ordered W$_{0.5}$Mo$_{0.5}$S$_2$, atomically thin sheet, in-plane uniaxial ε = +2%, ⊥ shortest lattice translation; GFN1-xTB (tight binding); minimum optical phonon frequency ω$_{min}$ at the Γ point (imaginary modes negative) 114.6 cm-1
hexagonal Mg$_2$Ni, -0.5% isotropic strain within the (11$\bar{2}$0) plane; DFT-r2SCAN; mean density of states in a window of roughly ±0.4 eV centred on E$_F$ 0.463 states/eV per atom
TiPdGe2 in Pmn21; DFT-PBEsol; density 7.953 g/cm^3; average nearest-neighbor distance 2.569 Å; a-axis lattice constant 4.039 Å; b-axis length 5.908 Å; lattice parameter c 5.242 Å; mean distance between the palladium site and the 6 closest atoms 2.579 Å
yttrium tantalum oxide (YTaO$_4$) in No. 65; GW (G0W0 from LDA); calculated electronic band gap 4.41 eV; vs measured: YTaO4 (phase not stated): optical gap = 5.1 eV (absorbance spectrum)
scandium indium nitride (Sc$_5$InN$_6$) in No. 65; optB88-vdW; electron effective mass 0.29 m0
iron phosphide (Fe$_4$P) in No. 221; DFT-PBEsol; mean density of states in a window of roughly ±0.2 eV centred on E$_F$ 1.261 states/eV per atom; spin polarization ratio near the Fermi energy -31.96 %; maximum local spin moment 3.076 Bohr magnetons
Co-Pd compound Co$_{11}$Pd$_3$ in No. 156, -2.4% isotropic strain within the (0001) plane; DFT-PBEsol; out-of-plane strain ε$_⊥$ for the (0001) orientation 1.575 %
Na-Mg-Ag compound Na$_4$MgAg in No. 97; PET-OMAD-S (machine-learned potential); Hill shear modulus 5.47 GPa; Young's modulus (Voigt–Reuss–Hill average) 14.59 GPa; C$_{11}$ 17.04 GPa; C$_{12}$ 13.91 GPa; C$_{13}$ 9.43 GPa; C$_{33}$ 36.15 GPa
Zr$_3$Si$_3$N$_8$ in No. 166; PET-OMat-S (machine-learned potential); Hill shear modulus 61.34 GPa; Young's modulus (Voigt–Reuss–Hill average) 167.7 GPa; C$_{11}$ 288.7 GPa; C$_{12}$ 180.1 GPa; C$_{13}$ 138.6 GPa; C$_{33}$ 405.0 GPa
SnSi2O6 in C222, at 4 GPa; HSE03; calculated electronic band gap 4.82 eV
magnesium cadmium zinc oxide (Mg$_2$CdZnO$_4$) in No. 123, uniaxial strain ε = -2% along [110]; DFT-PBE; strain energy 3.010 meV/atom; longitudinal stress in uniaxial tension (+) or compression (−) -4.256 GPa
ZrCl4 in P2/c; PBE+D3(BJ) (remark: doubtful); electron effective mass 3.27 m0
LaPO4 in I41/amd; PET-OMAD-S (machine-learned potential) (remark: without LO-TO splitting); top zone-centre optical mode 988 cm-1; vs measured: LaPO4 (P21/c): highest zone-centre phonon = 1092 cm⁻¹ (powder, 295 K, infrared absorption)
rhombohedral MgSnBi₂ in R3m, #160; PET-MAD-S 1.6 (machine-learned potential); C$_{44}$ 8.29 GPa; ν (Hill average) 0.345; longitudinal wave speed c$_L$ in a polycrystal 2.617 km s⁻¹; speed of sound (shear waves, polycrystal) 1.274 km s⁻¹; Debye temperature from elastic constants 127.4 K
CrMoO6 in P21/m; rev-vdW-DF2; harmonic mean of the directional hole effective masses 1.987 m0
CsCl-type AgF, +2% isotropic strain within the (001) plane; DFT-PBEsol (remark: without LO-TO splitting); top zone-centre optical mode 149 cm-1; vs measured: unstrained AgF (NaCl structure, Fm-3m): zone-centre TO phonon = 5.1 THz, or 170 cm⁻¹
PbSnSSe in P4/mmm, +1% uniaxial strain along [110]; DFT (LDA); average transverse strain -0.085 %
NbSe2, sheet, +2.4% biaxial strain in its plane; DFT-PBE (remark: without LO-TO splitting); top zone-centre optical mode 266 cm-1
TiVO4 in I-4m2, started as I-4m2; WC; magnetization M 0.16 μB/atom
Bi$_4$O$_3$S$_3$ in No. 5; PBE+D3(BJ); harmonic mean of the directional hole effective masses 0.496 m0
magnesium zinc oxide (MgZn$_5$O$_6$) in No. 8, uniaxial strain ε = -1% along [100]; rigid-ion Morse (force field); strain energy 0.341 meV/atom; longitudinal stress in uniaxial tension (+) or compression (−) -0.929 GPa
Pd in No. 225; DFT (LDA); mean density of states in a window of roughly ±0.2 eV centred on E$_F$ 2.059 states/eV per atom; mean Fermi speed 3.034 10⁵ m/s; Hill shear modulus 62.12 GPa; Young's modulus (Voigt–Reuss–Hill average) 171.1 GPa; C$_{11}$ 275.3 GPa; C$_{12}$ 210.8 GPa; vs measured: shear modulus = 43 GPa (polycrystal, coarse-grained, fully dense), Young's modulus = 123 GPa (polycrystal, conventional grain size), C11 = 227.1 GPa (cubic, single crystal), C12 = 176.04 GPa (single crystal, 300 K)
MgTiO3 in R-3, on the lattice of CdTiO3; DFT-r2SCAN; minimum optical phonon frequency ω$_{min}$ at the Γ point (imaginary modes negative) 145.4 cm-1; direction-averaged optical dielectric constant 4.296; orientationally averaged refractive index in the long-wavelength limit 2.073; n$_e$ − n$_o$ -0.267; vs measured: unstrained MgTiO3 (geikielite (hexagonal), R-3): refractive index = 2.19 (mean index)
In$_3$GaTeSe$_3$ in No. 156; PET-OMat-S+D3(BJ) (machine-learned potential); K$_0$ 28 GPa